Simulation summary

Calculations on an ultrathin sheet of AA-stacked graphite (C) (number of layers: 4) with DFT-r2SCAN (remark: doubtful) yield a vacuum work function of 4.30 eV. When C (graphene, P63/mmc) is measured, the work function is 4.39 eV (monolayer, threshold X-PEEM).
With DFT-HSE06, we obtain for Zr2Ir6B (space group Fm-3m) a ΔEf of -1.01 eV per atom.
With DFT-PBEsol, we obtain for v_{Sb} (q = 0) (site 5 of 7) in In2Al6AsSb7 (space group P3m1) (48-atom cell, μi = μi(pure element)) (remark: doubtful) a formation energy E_f of 3.29 eV.
With DFT-PBEsol, we obtain for the (11-20) face of ZnIn4P4S (space group R3m) (4.1 Å thick film) a CBM depth below vacuum of 3.74 eV.